At the PET-MAD-S 1.6+D3(BJ) (machine-learned potential) level, ZB gallium arsenide (biaxially strained by +1.5% in the (001) plane) shows an E_strained − E_unstrained of 3.123 meV per atom and a mean in-plane stress σ∥ (positive = tensile) of 1.496 GPa.
At the PBEsol level, δ′-niobium nitride (biaxially strained by +2% in the (0001) plane) shows an atomic volume of 10.7 Å^3/atom. Experimentally, unstrained NbN (P63/mmc) has a volume of 10.55 Å³/atom (diffraction).
According to r2SCAN, LiN3 (lithium azide) in R-3m has a calculated density of 1.886 g/cm^3, a ⟨dNN⟩ of 1.439 Å, a cell length a of 3.232 Å, a c-axis length of 14.29 Å and an avg. NN distance at the Li site (6 neighbors) of 2.221 Å. As measured, LiN3 (monoclinic, C2/m) has a density of 1.83 g/cm³.
According to WC, zinc-blende InP in F-43m has a hole effective mass mh* harmonically averaged over directions of 0.131 m_0. When InP (F-43m) is measured, the hole mass is 0.56 m_e (300 K).